Computed values

Sn3Ge2SiN8 (Imm2, no. 44), Ga substituting for Ge, on 1 of 4 sublattice sites by DFT (PBE) => energy of substitution 0.52 eV
AgBiS (Pnma, no. 62), (0 1 0) slab, 4.4-Å-thick slab by DFT (PBEsol) => EA 4.62 eV
KNa2Cl3 (Immm, no. 71), (0 1 0) slab, 11.8-Å-thick slab by HSE06 hybrid DFT => calculated bandgap energy 6.23 eV
Sb2SeTe2 (R3m, no. 160) by PBE+D3(BJ) => calculated bandgap energy 0.17 eV [experiment: Sb2SeTe2 (alloy, R-3m): band gap = 0.42 eV (98 K, FTIR)]
P-copper tungsten sulfide, 2D sheet, 2-layer slab by PBE+D3(BJ) => cleavage energy Ecl 0.40 J m⁻²
zinc silicon nitride (R3m, no. 160) by DFT (PBE) => calculated bandgap energy 0.72 eV
Cu (Fm-3m), (001) surface, 10.7 Å film by PBE+D3(BJ) => density of states N(E) averaged over approximately EF ± 0.2 eV 0.292 states/eV per atom
Ge2STe (Cm, no. 8) by SevenNet-l3i5 (machine-learned potential) => enthalpy of formation -0.15 eV atom⁻¹